Simulation summary

Compound & Space group & System & Theory & Volume [Å³/atom] & expt. \\
\hline
SiGe & R-3m & +0.5% biaxial strain in the (0001) plane & PET-MAD-S 1.6 (machine-learned potential) & 21.6 & - \\
Ga4N3P & Amm2 & - & PET-OMat-S (machine-learned potential) & 13.9 & - \\
antifluorite magnesium stannide & - & at 8 GPa & DFT (PBEsol) & 22.3 & Mg2Sn (Fm-3m) at ambient pressure: volume 25.73 Å³/atom (diffraction) \\
WOS & Cmmm & - & optB86b-vdW & 14.4 & - \\
AlGa3P3Sb & Pmm2 & - & PET-OMAD-S (machine-learned potential) & 22.1 & - \\
CaAu5 & F-43m & - & DFT (PBEsol) & 19.2 & - \\
Cr3Si-type trimolybdenum silicide & - & - & DFT (PBEsol) & 14.4 & volume 14.61 Å³/atom (diffraction) \\
Sc3InO6 & Pc & - & DFT (PBEsol) & 11.5 & - \\
Fe3Cu3SSe5 & P3m1 & +3% biaxial strain in the (0001) plane & rev-vdW-DF2 & 19.8 & - \\
PdPTe & Cm & +1% uniaxial strain along [100] & DFT-LDA & 19.2 & - \\
WHfO5 & I4mm & at 20 GPa & r2SCAN+SOC & 13.9 & - \\
Sr5Ge3H & I4/mcm & - & PET-OMAD-S (machine-learned potential) & 27.8 & - \\